Within r²SCAN, Sr₂NiScPO₃ (P4/nmm, No. 129) is found to have an atomic volume of 15.5 Å3/atom.
Sc₇CrB₁₆ (P6/mmm, No. 191) was studied in GGA-PBEsol, where its atomic volume equals 9.4 Å3/atom.
InGaS3 (Cmc21) was studied in optB86b-vdW, where its atomic volume equals 22.5 Å3/atom.
AgBi2As (P4mm) was studied in r²SCAN, where its atomic volume equals 26.5 Å3/atom.
InV₃O₉ (C2/c, No. 15) was studied in r²SCAN, where its atomic volume equals 16.7 Å3/atom.
Within r²SCAN+rVV10, SrAgTeF (P4/nmm, No. 129) is found to have an atomic volume of 22.3 Å3/atom.
Cu₄Sn₇S₁₆ (R3m, No. 160) was studied in HSE, where its atomic volume equals 21.4 Å3/atom.
Within r²SCAN, BaCoO₂ (Cmcm, No. 63) is found to have an atomic volume of 15.7 Å3/atom. As measured, BaCoO2 (P3121) has a volume of 16.62 Å³/atom (diffraction).
Within r²SCANh, ordered CdTe₀.₂Se₀.₈ (P3m1, No. 156) is found to have an atomic volume of 29.9 Å3/atom.
Within r²SCAN+rVV10, Ge₅As₂Te₈ (C2, No. 5) is found to have an atomic volume of 27.3 Å3/atom.
KNbOI₄ (C2, No. 5) was studied in optB86b-vdW, where its atomic volume equals 32.4 Å3/atom.
Cd₂ZnTe₃ (Cc, No. 9) was studied in rev-vdW-DF2, where its atomic volume equals 32.9 Å3/atom.
Within GGA-PBEsol, PtGe₆₄ (R-3m, No. 166) is found to have an atomic volume of 22.8 Å3/atom.
Within r²SCAN, LiPbI3 (P-3) is found to have an atomic volume of 38.3 Å3/atom.
Within r²SCAN, Fe₂VGa (Fm-3m, No. 225) is found to have an atomic volume of 12.2 Å3/atom.
ThCoBC (P4/nmm) was studied in r²SCAN, where its atomic volume equals 13.0 Å3/atom.